Simulation summary

Within PBEsol, a free-standing 2D crystal of ZrSnS4 (+3% uniaxial strain in its plane, at right angles to a shortest lattice vector, other dimensions held) is found to have a lowest q = 0 optical phonon frequency ν_opt (minus sign if imaginary) of 26.09 cm-1.
indium arsenide in Pa-3 was studied in r2SCAN+rVV10, where its calculated VBM–CBM gap equals 0.0 eV. Measurements on InAs (cubic, F-43m) find a band gap of 0.36 eV (300 K).
Within r2SCAN, Si4CSn3 in Pm (at 2 GPa) is found to have an average volume per atom of 21 Å3/atom.
HfZrS2Se2 in P-3m1 (+3% uniaxial strain along [1-100]) was studied in r2SCAN+rVV10, where its lowest q = 0 optical phonon frequency ν_opt (minus sign if imaginary) equals 24.75 cm-1.
Within optB88-vdW, Y6ScInN8 in P2/m is found to have an average volume per atom of 14 Å3/atom.
A sheet of InBiSTe2 was studied in HSE06@PBE (remark: doubtful), where its ionization energy equals 6.3 eV.
Sc3InGa2N6 in Cm (-0.75% biaxial strain in the (001) plane) was studied in PBEsol, where its calculated smallest direct gap equals 1.457 eV.
potassium chloride was studied in PET-OMAD-S (machine-learned potential), where its average volume per atom equals 30 Å3/atom. In the lab, it shows a volume of 31.08 Å³/atom (298 K, diffraction).
Within rVV10, tantalum pentoxide in Cmmm (+1% biaxial strain in the (100) plane) is found to have a calculated VBM–CBM gap of 2.2 eV. Experiment gives unstrained Ta2O5 (phase not stated) a band gap of 4.2 eV (300 K).
FeSeO3F in P2_1/c was studied in PBE+U, where its magnetic moment equals 0.0 Bohr magnetons per atom.
Within PET-OMat-S (machine-learned potential), TiWRuAg in P4mm is found to have an arithmetic mean of the Voigt and Reuss shear moduli of 59.62 GPa, a VRH Young's modulus of 157.6 GPa, a second-order elastic constant C11 of 266.9 GPa, a second-order elastic constant C12 of 121.3 GPa, a second-order elastic constant C13 of 134.5 GPa and a second-order elastic constant C33 of 133.3 GPa.
Within HSE06@PBE, Hf2SSe3 in P-3m1 is found to have a calculated smallest direct gap of 2.133 eV. Measurements on Hf2SSe3 (alloy, P-3m1) find a band gap of 1.35 eV (300 K, optical absorption edge).
In4AlGaAs2Sb4 in Cm (-1% biaxial strain in the (010) plane) was studied in PET-MAD-S 1.6 (machine-learned potential), where its average volume per atom equals 30 Å3/atom.
Within PBEsol, TaNbP2 in P-6 is found to have an E_f of -0.5 eV atom⁻¹.
Ga4P3As in Amm2 was studied in SevenNet-l3i5 (machine-learned potential), where its lowest q = 0 optical phonon frequency ν_opt (minus sign if imaginary) equals 71.73 cm-1.
Hf2MoWFe8 in P3m1 was studied in LDA (remark: doubtful), where its DOS within ~0.4 eV of EF equals 1.412 states/eV per atom, its degree of spin polarisation around EF equals 0.07 % and its largest atomic spin magnetic moment equals 0.530 μ_B.
Within CHGNet 0.3.0 (machine-learned potential), In3AlAs4 in Cm (+0.75% shear strain between [001] and [010]) is found to have an E(ε) − E(0) of 0.031 meV atom⁻¹ and a shear stress τ of 0.020 GPa.
Within LDA, KVSO6 in P2_12_12_1 (+3.6% shear strain between [100] and [010]) is found to have an electron effective mass of 1.85 m_0.
Within MACE-MPA-0+D3(BJ) (machine-learned potential), BaSrHf2O6 in Fm-3m (-1.2% biaxial strain in the (001) plane) is found to have an E(ε) − E(0) of 4.999 meV atom⁻¹ and a mean in-plane stress σ∥ (positive = tensile) of -4.796 GPa.
YGa2Al3N6 in P3m1 was studied in PBE, where its average volume per atom equals 12 Å3/atom.
FeSb3 in Im-3 was studied in PBEsol, where its calculated VBM–CBM gap equals 0.0 eV. In the lab, FeSb3 (skutterudite, Im-3) shows a band gap of 0.02 eV (approximate, from transport; annealed multilayer film, electrical transport).
Within PBE, WMo3N4 in P2/m (+1% uniaxial strain along [010]) is found to have a maximum distance from W to its first-shell neighbors of 2.175 Å and an average lateral strain of -0.240 %.
Within PBE, MnFeCo2 in P2/m (+2% uniaxial strain along [100]) (remark: doubtful) is found to have a DOS within ~0.2 eV of EF of 0.974 states/eV per atom.
Within r2SCAN, GeSiCSn in Pmm2 is found to have an E_f of 0.4 eV atom⁻¹.